First-principles data

PBEsol gives a slab model of the (11-20) surface of CeAgGe (thickness ≈ 9 Å) a maximum local spin moment of 0.870 μB. PBEsol predicts that CeCrS3 (010) (No. 62) (slab thickness = 5.6 Å) has a maximum local spin moment of 2.795 μB, a density of states N(E) averaged over approximately E_F ± 0.2 eV of 1.408 states/eV per atom and a degree of spin polarisation around E_F of 90.36 %. r²SCAN+rVV10 gives Ba2LaRuO6 (No. 148) (remark: not the ground state) a maximum local spin moment of 1.819 μB. Experimentally, Ba2LaRuO6 (P-1) has an ordered moment of 1.96 μB (powder, for Ru, neutron diffraction). HSE03 predicts that 1T-VS2 has a maximum local spin moment of 1.203 μB. HSE06 gives the neutral O vacancy (site 3 of 3) in double perovskite LiLa2MoO6 (supercell of 40 atoms) (remark: doubtful: two programs disagree under PBEsol) a maximum local spin moment of 1.256 μB. PBEsol gives KGdS2 (11-20) (No. 166) (slab thickness = 6.1 Å) a maximum local spin moment of 6.772 μB. r2SCAN predicts that Na2TaVSe4 (11-20) (No. 187) (slab thickness = 3.5 Å) has a maximum local spin moment of 1.987 μB. r2SCAN predicts that Pr2O2Te (No. 139) has a maximum local spin moment of 1.830 μB. HLE16 predicts that Rb3Mn2Br7 (100) (No. 139) (slab thickness = 7.9 Å) (remark: not the ground state) has a maximum local spin moment of 4.647 μB. r2SCAN predicts that SrCuO6I (11-20) (No. 149) (slab thickness = 5.1 Å) has a maximum local spin moment of 0.000 μB. HSE06 predicts that MgLa2VO6 (11-20) (No. 148) (slab thickness = 5.5 Å) (remark: doubtful: the result may have an error that comes from the set-up or the analysis) has a maximum local spin moment of 0.775 μB. r2SCAN predicts that SrVO3 (No. 11) has a maximum local spin moment of 0.808 μB.